[r²SCAN+U] Ba2CrO4 (space group P21/c), at 300 K: lattice thermal conductivity within one 100 nm grain (a) = 0.79 W/(m K), lattice thermal conductivity within one 100 nm grain (b) = 1.1 W/(m K), lattice thermal conductivity within one 100 nm grain (c) = 0.72 W/(m K)
[DFT-r2SCAN] ZnGeAsP (space group I212121): rms displacement along one axis (As, 0 K) = 4.0 pm, rms displacement along one axis (As, 300 K) = 8.3 pm
[r²SCAN + spin-orbit coupling] Aurivillius-phase CaBi2Ta2O9 (space group Cmc21), CB electrons: Seebeck coefficient at 900 K (doping 1e+18 per cm³) = -688 μV/K, Seebeck coefficient at 900 K (doping 1e+19 per cm³) = -490 μV/K, Seebeck coefficient at 900 K (doping 1e+20 per cm³) = -297 μV/K, Seebeck coefficient at 900 K (doping 1e+21 per cm³) = -130 μV/K
[DFT-r2SCAN] KMgBO3 (space group P213): volume = 13 Å³ per atom; vs experiment: volume = 13.30 Å³/atom (295 K, diffraction)